W2AgRh [#25], same cell size and shape as W2IrRh by DFT (LDA) -> average DOS within approximately ±0.2 eV of the Fermi level 0.647 states/eV per atom, Fermi velocity averaged over the Fermi surface 4.130 10⁵ m/s
cubic perovskite KTaO3 by DFT-HSE06 -> volume per atom 13 Å^3/atom; vs measured: volume 12.69 Å³/atom (298 K, diffraction)
SrLiBi [P-6m2] by DFT-r2SCAN (remark: without LO-TO splitting) -> highest optical phonon frequency at Γ 362 cm-1
PbVO2H [P4/mmm] by DFT-HSE06 (remark: not the ground state) -> K0 144 GPa
CdHgZn2Te4 [#115] by M11-L -> hole effective mass (harmonic mean over directions) 0.322 m_e
MgZrO3 [#161] by PET-OMAD-S (machine-learned potential) (remark: without LO-TO splitting) -> highest optical phonon frequency at Γ 722 cm-1
CuPt [P4/nmm] by PET-OMat-S (machine-learned potential) -> lowest Γ-point phonon frequency excluding acoustic modes (imaginary reported as negative) 84.58 cm-1
AgAlGeSe4 [I-4] by DFT-r2SCAN -> hole effective mass (harmonic mean over directions) 1.159 m_e
Ba2SrCaSb2 [P-4m2] by r2SCAN-L -> volume per atom 39 Å^3/atom
BaSrO2 [#123] by rigid-ion Morse (force field) -> volume per atom 19 Å^3/atom
YNi2SiP [#107] by r2SCAN+rVV10 -> volume per atom 14 Å^3/atom
Pb2Cd2SSe3 [#6] by MACE-MPA-0 (machine-learned potential) -> enthalpy of formation -0.5 eV per atom
LiCa2NS [#123] by WC -> volume per atom 17 Å^3/atom
IrRhCdGa [F-43m] by DFT-HSE06 (remark: without LO-TO splitting) -> highest optical phonon frequency at Γ 212 cm-1
Cs2ZnGeTe4 [#121] by DFT-r2SCAN -> lowest Γ-point phonon frequency excluding acoustic modes (imaginary reported as negative) 37.12 cm-1
Ag5BiF8 [#12] by PET-MAD-S 1.6 (machine-learned potential) (remark: without LO-TO splitting) -> highest optical phonon frequency at Γ 417 cm-1